Simulation summary

[r²SCAN+rVV10] TiWS2Se2 (P-3m1): density of states within about 0.2 eV of the Fermi level = 0.299 states/eV per atom, shear modulus (Hill average) = 35.10 GPa, Young's modulus (Hill average) = 84.19 GPa, elastic constant C11 = 161.7 GPa, elastic constant C12 = 19.69 GPa, elastic constant C13 = 17.84 GPa
[r2SCAN] trigonal NbTiC (No. 156), P3m1 ordered phase, 25% dissimilar pairs: density of states within about 0.4 eV of the Fermi level = 0.707 states/eV per atom, energy relative to the P-3m1 order with 12% unlike pairs = 10.74 meV/atom
[MEAM (force field)] α-PtTi, ε_[010] = +1.5%, uniaxial: energy relative to the unstrained cell = 1.411 meV/atom, uniaxial stress, positive in tension = 1.837 GPa
[HSE06] tetragonal Ag6CaSi2 (No. 123) (remark: doubtful): transverse speed of sound in a polycrystal = 2.072 km/s, elastic Debye temperature = 260.8 K
[r2SCAN] Hf2N2O (C2/m), +2% biaxial strain in the (001) plane, other dimensions held: mean electron mass = 1.24 m_e
[MS-B86bl] Pd2NiGa (P4/mmm): density of states within about 0.2 eV of the Fermi level = 0.644 states/eV per atom, mean Fermi velocity = 3.068 10⁵ m/s, spin polarisation near the Fermi level = -63.72 %, largest spin moment on one atom = 0.657 μB
[HSE06] triclinic BiCdAsO5 (No. 2), ε_biax = -1.5% in the (001) plane: computed smallest direct gap = 4.622 eV
[N12] ZrAgGe (P4/nmm): volume = 18 Å³/atom
[PET-MAD-S 1.6 (machine-learned potential)] La3RhAl3Sn2 (P-62m): bulk modulus = 63 GPa
[HSE06] Co4Mg3Ge (P4/mmm), at 10 GPa: net moment = 0.5 μB/atom
[HSE06] monoclinic PtCo2MoSi5 (No. 8) (remark: doubtful: it includes the strain energy of another functional's geometry): energy of formation = -0.3 eV/atom
[B1WC] hexagonal GaInS3 (No. 169): computed smallest direct gap = 3.168 eV; vs measured: band gap = 2.73 eV (imaging spectroscopic ellipsometry)
[PBEsol] Sc6TeSe4 (C2/m): elastic Debye temperature = 327.5 K
[r2SCAN] trigonal Pb2V3HfC2 (No. 156): volume = 15 Å³/atom
[HSE06] orthorhombic Cd2Li2RbCsTe4 (No. 21): transverse speed of sound in a polycrystal = 1.460 km/s, elastic Debye temperature = 149.6 K
[LDA] cubic elemental iron (Fe) (No. 225) (remark: doubtful): net moment = 0.0 μB/atom; vs measured: Fe (phase not stated): saturation moment per atom = 2.22 μB (bulk crystalline)